[LDA] CoGaGe [P4/nmm] (remark: doubtful: the smearing may have much effect on the result): largest on-site spin moment = 0.000 μ_B
[r2SCAN50] MgBeMn2Te4 [Cm], +3% uniaxial strain along [010]: largest on-site spin moment = 4.660 μ_B
[r2SCAN] VMoCl6 [R-3]: largest on-site spin moment = 2.406 μ_B
[PBEsol+SOC] Ba2UCrO6 [P4/mmm], P4/mmm order with 67% unlike pairs: largest on-site spin moment = 2.666 μ_B, largest single-atom μ_orb (magnitude) = 0.684 μ_B, energy difference ΔE with respect to the Fm-3m ordered configuration = 74.51 meV/atom
[PBEsol+SOC] A-Gd2O3: largest on-site spin moment = 6.736 μ_B, largest single-atom μ_orb (magnitude) = 0.016 μ_B
[HSE06] CrTiSiC3 [P3m1]: largest on-site spin moment = 2.112 μ_B
[HSE06] MnGe2F6 [P-1]: largest on-site spin moment = 4.656 μ_B
[HSE06] CrAlF6 [P4/mmm], spins 120° spiral: largest on-site spin moment = 2.377 μ_B, E − E(FM start) = -18.39 meV per Cr atom
[r2SCAN] KNaPuCl6 [Cm], +3% biaxial strain in the (001) plane: largest on-site spin moment = 4.330 μ_B
[PBEsol] GdCo2Ge2 [I4/mmm], +4.5% shear strain between [001] and [100] (remark: doubtful: the result may have an error that comes from the set-up or the analysis): largest on-site spin moment = 7.024 μ_B
[WC+U] Mg4VO5 [I4/m], spins up-up-down: largest on-site spin moment = 2.458 μ_B, energy with respect to the calculation started from parallel spins = -27.33 meV per V atom
[HISS] SnReS4 [C2/m], at 4 GPa: largest on-site spin moment = 1.944 μ_B
[LAK] Mg3ZnV2O8 [R-3m]: largest on-site spin moment = 1.039 μ_B
[HISS] NaTiHfTe4 [Cm], on the lattice of NaCrHfTe4: largest on-site spin moment = 0.976 μ_B
[HSE06] UHf2O6 [C2/m]: largest on-site spin moment = 1.990 μ_B
[HSE06] MgMn2Hg2Te5 [Cm]: largest on-site spin moment = 4.507 μ_B
[PBEsol] Li2CrBr5 [Cm]: largest on-site spin moment = 2.884 μ_B
[PBEsol] Ba2PbMnO6 [P-3m1], spins parallel: largest on-site spin moment = 2.703 μ_B
[PBEsol+SOC] EuAgSF [P4/nmm]: largest on-site spin moment = 6.521 μ_B, largest single-atom μ_orb (magnitude) = 0.326 μ_B
[r2SCAN] NdAs2O4Cl [P4/mmm]: largest on-site spin moment = 2.672 μ_B
[r2SCAN] Ba2MnGa2O6 [R-3m], at 5 GPa: largest on-site spin moment = 2.930 μ_B
[HSE06] NiV2O6 [Cmmm]: largest on-site spin moment = 1.646 μ_B
[SOGGA11] Mg2MnN3 [P-1], -1% uniaxial strain along [001]: largest on-site spin moment = 0.855 μ_B
[LDA] BaVO3 [Pm-3m], +3% uniaxial strain along [111], other dimensions held (remark: doubtful): largest on-site spin moment = 0.000 μ_B
[r2SCAN] MnNiV2O7 [C2], -1.5% uniaxial strain along [001] (remark: not the ground state): largest on-site spin moment = 4.152 μ_B, E_strain = 0.984 meV/atom, uniaxial stress (+ tensile, − compressive) = -1.745 GPa
[r2SCAN+rVV10] La2NiS4 [Fmmm]: largest on-site spin moment = 1.078 μ_B
[HSE06] Nb3VAs4Te4 [C2], at 4 GPa: largest on-site spin moment = 2.187 μ_B
[MN15-L] VAu3 [P6_3/mmc]: largest on-site spin moment = 2.743 μ_B
[r2SCAN] wolframite-type NiWO4, +4.5% uniaxial strain along [010]: largest on-site spin moment = 1.674 μ_B, E_strain = 11.56 meV/atom, uniaxial stress (+ tensile, − compressive) = 7.896 GPa [lab value: NiWO4 (P2/c): ordered moment 2.25 μB (for Ni, by neutron diffraction, on a single crystal)]
[r2SCAN] TiBi2FeO6 [R-3], +3% biaxial strain in the (0001) plane: largest on-site spin moment = 3.673 μ_B, avg. in-plane stress (+ = tension) = 8.236 GPa
[r2SCAN+rVV10] Na2RuBr6 [R-3]: largest on-site spin moment = 1.457 μ_B
[PBEsol] MgCdCoAs2O8 [P1], +1.6% biaxial strain in the (001) plane, other dimensions held: largest on-site spin moment = 2.582 μ_B, E_strain = 3.580 meV/atom, avg. in-plane stress (+ = tension) = 3.112 GPa